Calculated properties

According to DFT (PBEsol), Cs₂LiInCl₆ (cesium lithium indium chloride) [P4/mmm] (ε_biax = -0.8% in the (001) plane) has a calculated E_g of 0.96 eV. According to DFT (PBE), a nanosheet of HfPtS₄ (hafnium platinum sulfide) (+0.5% equibiaxial in-plane strain) has an electron affinity of 5.15 eV. According to PET-MAD-S 1.6+D3(BJ) (machine-learned potential), wurtzite GaN [P63mc] has a bulk elastic modulus of 193 GPa. In experiments on it, the bulk modulus is 195 GPa (wurtzite). According to r2SCAN meta-GGA, the Ho-Au-Sn compound HoAuSn [F4̄3m] has a magnetic moment of 1.23 μB per atom. According to DFT (PBE), L12 Co₃Ta [Pm3̄m] has a density ρ of 12.38 g cm⁻³, an average nearest-neighbor distance ⟨d_NN⟩ of 2.570 Å, an a-axis length of 3.634 Å and an average nearest-neighbor distance at the 12-coordinate Ta site of 2.570 Å. Experimentally, it has a density of 12.25 g/cm³ (α, Cu3Au type, X-ray density, metastable phase, X-ray diffraction) and a = 3.647 Å (α, Cu3Au type, metastable phase, X-ray diffraction). According to TPSS, Mg₅Cd₃S₈ (magnesium cadmium sulfide) [P4̄] has a calculated smallest direct gap of 2.695 eV. At the DFT (PBEsol) level, InCu₇O₄ (indium copper oxide) [C2/m] shows an a-axis length of 6.309 Å, a unit-cell parameter b of 5.919 Å, a unit-cell edge length c of 9.128 Å, a density ρ of 6.189 g cm⁻³, an average nearest-neighbor distance ⟨d_NN⟩ of 1.881 Å and a β (conventional cell) of 101.0 deg. At the LAK level, WMoGeSi3 [P4mm] shows a D(E) averaged from about 0.4 eV below to about 0.4 eV above E_F of 0.102 states/eV per atom. At the DFT (PBEsol) level, the Sc-Nb compound Sc₅Nb [Pmm2] shows a density ρ of 4.007 g cm⁻³, an average nearest-neighbor distance ⟨d_NN⟩ of 2.904 Å, an a-axis length of 3.096 Å, a unit-cell parameter b of 4.903 Å, a unit-cell edge length c of 8.672 Å and a first-shell ⟨d⟩ at the Sc site of 3.181 Å. According to r2SCAN meta-GGA, NbTe (niobium telluride) [P6₃/mmc] has a D(E) averaged from about 0.4 eV below to about 0.4 eV above E_F of 0.640 states/eV per atom. At the MACE-MPA-0 (machine-learned potential) level, WSi3O8 [Pmm2] (remark: without LO-TO splitting) shows a highest-frequency Γ mode without LO–TO splitting of 915 cm-1. At the r2SCAN+D3(BJ)-ATM level, 10H-ZnS shows a volume per atom of 19.4 Å³ per atom. When ZnS (P63mc) is measured, the volume is 19.76 Å³/atom (10-layer polytype, diffraction). At the HSE06@PBE level, NaZnCO3F [P-6m2] (at 6 GPa) shows a calculated smallest direct gap of 4.260 eV. According to rigid-ion Morse (force field), SnGe₂O₆ [C2] (ordering with C2 symmetry, 67% of pairs unlike) has a volume per atom of 18.2 Å³ per atom. According to HSE06@PBE, Rb2Mg2SbBi [P4mm] (+2% uniaxial strain along [001], other dimensions held) has a calculated E_g of 1.12 eV. According to DFT-LDA, the Ti-Mo compound TiMo [Cmmm] has a first-shell Ti bond distance (max.) of 3.116 Å. According to r2SCAN+D3(BJ), Sr₂N (strontium nitride) [R3̄m] (constrained to the Ba₂N lattice) has a D(E) averaged from about 0.2 eV below to about 0.2 eV above E_F of 0.282 states/eV per atom and a mean carrier speed at the Fermi energy of 5.405 10⁵ m/s. According to r2SCAN meta-GGA, GaB₂N₂Sb [Cm] (at p = 8 GPa) has a D(E) averaged from about 0.2 eV below to about 0.2 eV above E_F of 0.247 states/eV per atom. According to MACE-MPA-0 (machine-learned potential), the Ni-Pd compound Ni₅Pd [P3̄m1] (remark: without LO-TO splitting) has a highest-frequency Γ mode without LO–TO splitting of 279 cm-1. At the MACE-MPA-0 (machine-learned potential) level, MoNiSi₂ (molybdenum nickel silicide) [P4/mmm] (remark: without LO-TO splitting) shows a highest-frequency Γ mode without LO–TO splitting of 286 cm-1. At the rev-vdW-DF2 level, a sheet of ZrSnS4 (+2.4% uniaxial strain in its plane, at right angles to a shortest lattice vector) (remark: without LO-TO splitting) shows a highest-frequency Γ mode without LO–TO splitting of 334 cm-1. According to DFT-LDA, MgSnO₃ (magnesium tin oxide) [R32] has a volume per atom of 11.0 Å³ per atom. According to DFT (PBE), AlGaAsSb [R3m] (ε_biax = -0.8% in the (0001) plane) has a volume per atom of 26.7 Å³ per atom. According to DFT (PBE), a nanosheet of MoS₂ (molybdenum sulfide) (uniaxial Δa/a_0 = +1%, with a the shortest lattice vector) has an electron affinity of 4.31 eV. According to DFT-LDA, Pt3Ni2Ge2Si3 [Cmmm] (at 4 GPa) has a volume per atom of 13.8 Å³ per atom. According to DFT-LDA, AlN (aluminum nitride) [P6₃/mmc] has a harmonic average of the effective mass of holes over crystal directions of 1.911 mₑ. At the DFT (PBEsol) level, HfZrN₂ (hafnium zirconium nitride) [P6̄m2] shows a density ρ of 10.68 g cm⁻³ and an average nearest-neighbor distance ⟨d_NN⟩ of 2.256 Å. At the r2SCAN meta-GGA level, HfTaC₂ (hafnium tantalum carbide) [Cm] (ε_biax = -2% in the (001) plane) shows a volume per atom of 11.4 Å³ per atom. At the DFT (PBEsol) level, the In-Pt compound InPt [Pm3̄m] (constrained to the InRh lattice) shows a bulk elastic modulus of 235 GPa. According to rev-vdW-DF2, B₆N₅P [Cm] has a volume per atom of 10.9 Å³ per atom. At the HSE03 level, Sc₂GaN₃ (scandium gallium nitride) [P3̄m1] (constrained to the Sc₂AlN₃ lattice) shows a calculated E_g of 1.47 eV. At the MACE-MPA-0 (machine-learned potential) level, NbRh3 [Pm-3m] shows a volume per atom of 15.0 Å³ per atom. Experimentally, it has a volume of 14.43 Å³/atom (diffraction).